Calculated properties

Formula & Symmetry & System & Functional & Remark & Result & lab value \\
\hline
CdGaSbTe & Cm & - & HSE06 hybrid DFT & - & lattice constant a 7.707 Å; lattice constant b 4.450 Å; lattice constant c 7.879 Å; density 5.611 g/cm³; mean distance to the nearest neighbour 2.711 Å; mean distance from Ga to its 4 nearest neighbours 2.690 Å & - \\
NbMo4Si & Amm2 & - & r2SCAN meta-GGA & - & lattice constant a 3.238 Å; lattice constant b 4.332 Å; lattice constant c 13.18 Å; density 9.068 g/cm³; mean distance to the nearest neighbour 2.687 Å; shortest distance from Si to its first shell of neighbours 2.703 Å & - \\
HfTiCSi & Pmn2$_1$ & - & DFT (PBEsol) & - & lattice constant a 3.042 Å; lattice constant b 6.955 Å; lattice constant c 5.100 Å; density 8.202 g/cm³; mean distance to the nearest neighbour 2.220 Å & - \\
BeHgSn$_2$As$_4$ & I$\bar{4}$2m & - & r2SCAN meta-GGA & - & lattice constant a 5.894 Å; lattice constant c 11.53 Å; density 6.190 g/cm³; mean distance to the nearest neighbour 2.404 Å & - \\
HfThCl$_8$ & I$\bar{4}$m2 & - & HSE06 hybrid DFT & - & lattice constant a 8.228 Å; lattice constant c 7.513 Å; density 4.533 g/cm³; mean distance to the nearest neighbour 2.598 Å & - \\
SnGe$_2$ & I4$_1$/amd & - & r2SCAN meta-GGA & - & lattice constant a 4.226 Å; lattice constant c 18.01 Å; density 5.450 g/cm³; mean distance to the nearest neighbour 2.554 Å & - \\
Ta$_4$NbW & C2/m & -1.6% biaxial strain parallel to (010) & r2SCAN meta-GGA & - & lattice constant a 10.22 Å; lattice constant b 3.319 Å; lattice constant c 6.472 Å; density 15.95 g/cm³; mean distance to the nearest neighbour 2.791 Å; shortest distance from Nb to its first shell of neighbours 2.815 Å & - \\
In$_6$P$_4$SbAs & Cm & +1.5% biaxial strain parallel to (010) & r2SCAN meta-GGA & - & lattice constant a 22.55 Å; lattice constant b 4.235 Å; lattice constant c 7.522 Å; density 4.949 g/cm³; mean distance to the nearest neighbour 2.604 Å; shortest distance from Sb to its first shell of neighbours 2.751 Å & - \\
Ca$_3$Ga$_2$P$_4$ & C2/c & - & r2SCAN meta-GGA & - & lattice constant a 12.62 Å; lattice constant b 9.852 Å; lattice constant c 6.453 Å; density 3.176 g/cm³; mean distance to the nearest neighbour 2.529 Å; β of the conventional cell 91.01 ° & density 3.174 g/cm³ (monoclinic, single crystal, 200 K, X-ray density) \\
In$_4$PAsSb$_2$ & P3m1 & - & r2SCAN meta-GGA & - & lattice constant a 4.432 Å; lattice constant c 14.61 Å; density 5.402 g/cm³; mean distance to the nearest neighbour 2.684 Å & - \\
GaAl2Sb3 & P3m1 & at 6 GPa & r2SCAN meta-GGA & - & lattice constant a 4.234 Å; lattice constant c 10.37 Å; density 5.044 g/cm³; mean distance to the nearest neighbour 2.589 Å; shortest distance from Al to its first shell of neighbours 2.593 Å; longest distance from Al to its first shell of neighbours 2.601 Å & - \\
BaAu$_2$Ga$_2$ & I4/mmm & ε_[001] = +1.5%, uniaxial & r2SCAN meta-GGA & - & lattice constant a 4.554 Å; lattice constant c 11.24 Å; density 9.555 g/cm³; mean distance to the nearest neighbour 2.814 Å; shortest distance from Ga to its first shell of neighbours 2.631 Å; longest distance from Ga to its first shell of neighbours 2.631 Å & - \\
SrPb$_5$Te$_6$ & C2/m & +1.5% biaxial strain parallel to (010) & r2SCAN meta-GGA & - & lattice constant a 8.170 Å; lattice constant b 13.79 Å; lattice constant c 8.166 Å; density 7.232 g/cm³; mean distance to the nearest neighbour 3.272 Å; shortest distance from Sr to its first shell of neighbours 3.329 Å & - \\
cubic BaFeO$_3$ & - & external pressure of 6 GPa & r2SCAN meta-GGA & - & lattice constant a 3.894 Å; density 6.785 g/cm³; mean distance to the nearest neighbour 2.108 Å; shortest distance from Ba to its first shell of neighbours 2.753 Å; longest distance from Ba to its first shell of neighbours 2.753 Å; change in volume -3.446 % & BaFeO3 (cubic perovskite, Pm-3m) at ambient pressure: a = 3.97 Å (powder); BaFeO3 (perovskite type) at ambient pressure: density 6.303 g/cm³ (X-ray cell volume) \\
half-Heusler TiCoAs & F-43m & at 8 GPa & r2SCAN meta-GGA & - & lattice constant a 5.492 Å; density 7.287 g/cm³; mean distance to the nearest neighbour 2.378 Å; shortest distance from Co to its first shell of neighbours 2.378 Å; longest distance from Co to its first shell of neighbours 2.378 Å; change in volume -4.034 % & - \\
SrCaNCl & P6$_3$mc & - & r2SCAN meta-GGA & - & lattice constant a 3.756 Å; lattice constant c 13.72 Å; density 3.510 g/cm³; mean distance to the nearest neighbour 2.627 Å; shortest distance from Ca to another atom 2.478 Å & - \\
γ-Si3N4 & Fd-3m & - & r2SCAN meta-GGA & - & lattice constant a 7.730 Å; density 4.034 g/cm³; mean distance to the nearest neighbour 1.803 Å & a = 7.8 Å (γ, powder, X-ray diffraction), density 3.93 g/cm³ (γ, powder, X-ray density, X-ray diffraction) \\
AuZn$_2$Ga & P4/mmm & - & r2SCAN meta-GGA & - & lattice constant a 3.511 Å; lattice constant c 5.178 Å; density 10.34 g/cm³; mean distance to the nearest neighbour 2.587 Å & - \\
silica & R32 & external pressure of 5 GPa & HSE06 hybrid DFT & - & lattice constant a 7.641 Å; lattice constant c 7.877 Å; density 2.254 g/cm³; mean distance to the nearest neighbour 1.601 Å; shortest distance from O to its first shell of neighbours 1.596 Å; longest distance from O to its first shell of neighbours 1.611 Å & SiO2 (amorphous, fused quartz fiber) at ambient pressure: density 2.2 g/cm³ \\
wurtzite boron phosphide & - & ε_[0001] = -1.2%, uniaxial & r2SCAN meta-GGA & - & lattice constant a 3.192 Å; lattice constant c 5.232 Å; density 3.005 g/cm³; mean distance to the nearest neighbour 1.956 Å; shortest distance from B to its first shell of neighbours 1.956 Å; longest distance from B to its first shell of neighbours 1.962 Å & unstrained BP (F-43m): density 2.9 g/cm³ \\
BaTiAs$_2$O$_8$ & C2/m & - & HSE06 hybrid DFT & - & lattice constant a 8.471 Å; lattice constant b 5.441 Å; lattice constant c 7.842 Å; density 4.263 g/cm³; mean distance to the nearest neighbour 1.790 Å; β of the conventional cell 93.64 ° & - \\
ZrTi$_2$Se$_6$ & R$\bar{3}$ & +1.5% biaxial strain parallel to (0001) & r2SCAN+D3(BJ) & - & lattice constant a 6.377 Å; lattice constant c 18.07 Å; density 5.172 g/cm³; mean distance to the nearest neighbour 2.584 Å; shortest distance from Se to its first shell of neighbours 2.573 Å; longest distance from Se to its first shell of neighbours 2.676 Å & - \\
SnF4 & I-43m & - & HSE06+D3 & doubtful: two programs disagree under rVV10 & lattice constant a 5.171 Å & - \\
lithium azide & C2/m & - & r2SCAN meta-GGA & - & lattice constant a 5.666 Å; lattice constant b 3.223 Å; lattice constant c 5.275 Å; density 1.900 g/cm³; mean distance to the nearest neighbour 1.429 Å; β of the conventional cell 117.3 ° & a = 5.627, b = 3.319, c = 4.979 Å (on the paper's own axes), density 1.83 g/cm³ (monoclinic) \\
Ga$_6$N$_2$P$_3$As & P3m1 & +3% biaxial strain parallel to (0001) & r2SCAN meta-GGA & - & lattice constant a 3.773 Å; lattice constant c 17.91 Å; density 4.618 g/cm³; mean distance to the nearest neighbour 2.192 Å; shortest distance from N to its first shell of neighbours 1.943 Å; longest distance from N to its first shell of neighbours 2.237 Å & - \\
Li$_2$TlAlSe$_4$ & I$\bar{4}$ & - & r2SCAN meta-GGA & - & lattice constant a 5.947 Å; lattice constant c 11.41 Å; density 4.618 g/cm³; mean distance to the nearest neighbour 2.470 Å; shortest distance from Li to its first shell of neighbours 2.538 Å; longest distance from Li to its first shell of neighbours 2.572 Å & - \\
MgCd2Zn2Te5 & R3m & - & HSE06 hybrid DFT & - & lattice constant a 4.503 Å; lattice constant c 55.47 Å; density 5.206 g/cm³; mean distance to the nearest neighbour 2.729 Å & - \\
Pt$_4$NbV$_3$ & I4/mmm & - & r2SCAN meta-GGA & - & lattice constant a 5.426 Å; lattice constant c 7.920 Å; density 14.61 g/cm³; mean distance to the nearest neighbour 2.713 Å & - \\
Pd$_4$AuIn & C2/m & - & r2SCAN meta-GGA & - & lattice constant a 8.926 Å; lattice constant b 3.934 Å; lattice constant c 5.773 Å; density 12.73 g/cm³; mean distance to the nearest neighbour 2.810 Å; β of the conventional cell 108.4 ° & - \\
Zr$_5$MoN$_6$ & P$\bar{6}$m2 & - & r2SCAN meta-GGA & - & lattice constant a 3.131 Å; lattice constant c 16.51 Å; density 7.536 g/cm³; mean distance to the nearest neighbour 2.253 Å & - \\
ZnHg$_4$Se$_2$Te$_3$ & I$\bar{4}$m2 & - & r2SCAN meta-GGA & - & lattice constant a 4.471 Å; lattice constant c 31.67 Å; density 7.389 g/cm³; mean distance to the nearest neighbour 2.702 Å & - \\
Nb$_2$Mn$_3$Ge & R$\bar{3}$m & - & r2SCAN meta-GGA & - & lattice constant a 4.934 Å; lattice constant c 12.09 Å; density 8.269 g/cm³; mean distance to the nearest neighbour 2.608 Å & - \\